Calculated properties

crystal, symmetry, system, theory, remark, result, lab value
InGa4P2As3, R3m, -2.4% biaxial strain in the (0001) plane, HSE06, -, calculated band gap 1.54 eV, -
NbCrSr2O6, "C2/m, monoclinic", at 6 gigapascals, HSE12, not the ground state, calculated band gap 3.90 eV, NbCrSr2O6 (Fm-3m) at ambient pressure: band gap = 2.36 eV (diffuse reflectance)
MnBaGe, "P4/nmm, tetragonal", -, r2SCAN, -, lattice constant a 4.373 Å; mean distance to the nearest neighbour 2.881 Å; shortest distance from Ba to its first shell of neighbours 3.436 Å; longest distance from Ba to its first shell of neighbours 3.640 Å, "a = 4.507 Å (powder, neutron diffraction at low temperature)"
Cs2PtS2, Immm, -, LDA, -, calculated smallest direct gap 1.573 eV, -
Zr3GeO8, "C2/m, monoclinic", -, r2SCAN, -, lowest optical phonon at the zone centre (negative if imaginary) 65.33 cm⁻¹, -
tetrachlorogermane (GeCl4), "I-42m, tetragonal", -, DD-r2SCANH, -, calculated smallest direct gap 8.529 eV, -
Ag5In, P-62m, -, PBEsol, -, "resistivity times mean free path, ρλ (in the basal plane) 11.93 10⁻¹⁶ Ω m²; resistivity times mean free path, ρλ (along c) 8.856 10⁻¹⁶ Ω m²; Poisson's ratio (Hill average) 0.389; longitudinal speed of sound in a polycrystal 3.724 km/s; transverse speed of sound in a polycrystal 1.587 km/s; elastic Debye temperature 206.4 K", -
Cr2Mn3Al, P4/mmm, +1.5% biaxial strain in the (001) plane, PBEsol, -, volume 11.3 Å³/atom, -
Fe3Ge, "Fm-3m, cubic", "+3% (110) biaxial strain, out-of-plane dimension fixed", r2SCAN, -, net moment 1.91 μB/atom, unstrained Fe3Ge (Fm-3m): saturation moment per atom = 1.323 μB (saturation magnetisation)
Fe4LaSr3C4, "I4mm, tetragonal", -, HISS, -, density of states within about 0.4 eV of the Fermi level 0.365 states/eV per atom, -
PdO2, P63mc, +1% biaxial strain in the (0001) plane, M06-SX, -, calculated smallest direct gap 3.371 eV, -
CdGa4Sb4Te, R3m, -, PET-OMat-S+D3(BJ) (machine-learned potential), -, lowest optical phonon at the zone centre (negative if imaginary) 23.70 cm⁻¹, -
CuCo2Hf3, "P4/mmm, tetragonal", -, PBEsol, -, elastic constant C33 240.5 GPa; elastic constant C44 52.08 GPa; Poisson's ratio (Hill average) 0.359; longitudinal speed of sound in a polycrystal 4.280 km/s; transverse speed of sound in a polycrystal 2.009 km/s; elastic Debye temperature 270.3 K, -
Bi2Sr2O7, "Imma, orthorhombic", "ε_[001] = -0.8%, uniaxial", M06-SX, -, calculated smallest direct gap 2.382 eV, -
PtCoSe4, "P2/m, monoclinic", -, r2SCAN+rVV10, -, lattice constant a 5.012 Å; lattice constant b 3.622 Å; lattice constant c 6.298 Å; density 8.278 g/cm³; mean distance to the nearest neighbour 2.396 Å; β of the conventional cell 90.61 °, -
Al4InSb5, "I-4m2, tetragonal", -, PBEsol, -, bulk modulus 51 GPa, -
GaInBP3, "P3m1, trigonal", -1% equibiaxial strain in (0001), HSE06, -, strain normal to the (0001) plane 0.419 %, -
strontium tin oxide (SrSnO3), "Cmcm, orthorhombic", "ε_[100] = -0.8%, uniaxial", r2SCAN, -, longest distance from Sr to its first shell of neighbours 2.637 Å; mean transverse strain 0.135 %, -
Rh3PdTi4La2, "Amm2, orthorhombic", -, optB88-vdW, doubtful: it includes the strain energy of another functional's geometry, energy of mixing from LaTi2Rh2 and LaTi2Pd2 in the I4/mmm structure -10.39 meV/atom, -
beryllium monosulfide (BeS), "R-3m, rhombohedral", -, PBEsol+D3(BJ), -, highest zone-centre vibration of the computed cell 694.2 cm⁻¹, -
GeBi2Se4, "R3m, rhombohedral", -, r2SCAN+rVV10, without LO-TO splitting, top optical phonon 204 cm-1, -
HfZr2Co3Zn3In3, Imm2, +1.5% biaxial strain in the (001) plane, r2SCAN, -, "energy relative to the unstrained cell 2.498 meV/atom; mean in-plane stress, positive in tension 1.700 GPa", -
HgCdSe2, R3m, on the lattice of HgZnSe2, HSE06, -, calculated smallest direct gap 0.643 eV, -
GaTi2N, "R-3m, rhombohedral", -, PBEsol, -, elastic constant C13 100.5 GPa; elastic constant C33 297.8 GPa; elastic constant C44 99.74 GPa; Drude plasma energy (mean over directions) 3.613 eV; Drude plasma energy (in the basal plane) 3.573 eV; Drude plasma energy (along c) 3.692 eV, -